r2SCAN+rVV10 run on PbSZr (space group P4/nmm), under biaxial strain of -3% in the (001) plane finished: calculated band gap = 0.0 eV
PBEsol run on AuCu (space group Amm2) finished: volume = 15 Å³ per atom [measured: AuCu (P4/mmm): volume = 14.39 Å³/atom (diffraction)]
PBEsol run on tetragonal YOCl (space group P4/nmm), -1.5% biaxial strain in the (001) plane finished: static permittivity = 15
GFN1-xTB (tight binding) run on CN₄Si₂ (space group Aea2), (001) biaxial strain, ε∥ = +3.6%, ε⊥ = 0 finished: calculated smallest direct gap = 3.809 eV
PBEsol run on Cd₄Ga₂O₇ (space group P6₃/mmc), in the unit cell of Cu₄Ga₂O₇ finished: mean distance to the nearest neighbour = 1.925 Å, mean distance from the Cd site to its 4 nearest neighbours = 2.002 Å
PBEsol run on Si₃Sn (space group P3m1), external pressure of 1.5 GPa finished: density of states within about 0.4 eV of the Fermi level = 0.177 states/eV per atom
PBE run on K₃NaO₆W₂ (space group P-3) (remark: doubtful) finished: mean electron mass = 4.75 electron masses
PBE run on SrSnO3 (space group Imma), +1.6% uniaxial strain along [100] finished: longest distance from O to its first shell of neighbours = 2.100 Å, mean transverse strain = -0.351 %